Calculated properties

formula	space group	case	functional	remark	result	measured
Sb₂Te₃	Pnma, No. 62	-	PBE+D3(BJ)	-	V/N 31.6 A^3/atom	Sb2Te3 (R-3m): volume 31.97 Å³/atom (302 K, diffraction)
Br₂CuGaI₂	C2/m, No. 12	-	vdW-DF-cx	-	DOS within ~0.4 eV of EF 0.413 states/eV per atom	-
O₅Ta₂	Pmmn, No. 59	-	DFT (PBE)	-	V/N 14.2 A^3/atom	O5Ta2 (Pmmm): volume 12.73 Å³/atom (diffraction)
ordered Al₀.₂₅In₀.₇₅Se	-	tin-for-indium substitution (Sn_In) (site 2 of 3) in a sheet, site fraction 1/9	HSE06 hybrid DFT	doubtful	electron affinity (EA) 4.24 eV	-
Al₄GaInN₆	Cm, No. 8	-	PBE+D3(BJ)	-	CBM effective mass 0.26 m0	-
IrO₄Rh	Cmmm, No. 65	-	DFT (PBE)	-	a 6.387 Å; unit-cell edge length b 6.447 Å; c 3.151 Å; mass per unit volume 9.191 g cm⁻³; nearest-neighbor distance averaged over all atoms 1.972 Å; shortest interatomic contact 1.951 Å	-
PbSnSe2Te	R3m	Br substituting for Te, 1 in 7	r2SCAN+rVV10	doubtful: it includes the strain energy of another functional's geometry	ΔE_sub -1.27 eV	-
(112̄0)-oriented ordered HgS₀.₅Te₀.₅ surface	P3m1, No. 156	slab thickness = 4.4 Å	DFT (PBEsol)	-	ionisation energy 5.37 eV	-